DFT results

compound & symmetry & system & method & remark & result & experimental value \\
\hline
ZrCo2 & Fd-3m & - & DFT (PBEsol) & without LO-TO splitting & highest optical phonon frequency at Γ 313 cm⁻¹ & - \\
LiFe2ZnAs2 & Pmma & +1% biaxial strain in the (001) plane & PET-OMAD-S (machine-learned potential) & - & atomic volume 14.0 Å^3/atom & - \\
Zr2Ti4NbN7 & R-3m & - & r2SCAN+rVV10 & - & atomic volume 10.4 Å^3/atom & - \\
hexagonal RhLi & P$\bar{6}$m2, #187 & (0001) biaxial strain, ε = -3% & SevenNet-l3i5 (machine-learned potential) & without LO-TO splitting & highest optical phonon frequency at Γ 374 cm⁻¹ & - \\
orthorhombic Ni$_3$Pd$_2$RuSi$_3$ & Amm2, #38 & (001) biaxial strain, ε = -1.5% & revPBE & - & atomic volume 12.7 Å^3/atom & - \\
rhombohedral AlBSb$_2$ & R3m, #160 & - & DFT-LDA & without LO-TO splitting & highest optical phonon frequency at Γ 561 cm⁻¹ & - \\
rhombohedral sodium bismuth sulfide & R$\bar{3}$m, #166 & +3% axial strain in the [11$\bar{2}$0] direction & HSE03 & - & calculated bandgap 1.76 eV & NaBiS2 (alloy, Fm-3m): band gap 1.4 eV (nanostructure, optical absorption) \\
fluorite-type SnO2 & Fm-3m & - & DFT (PBEsol) & - & crystallographic density D$_x$ 7.581 g/cm^3 & SnO2 (P42/mnm): density 6.95 g/cm³ (298 K) \\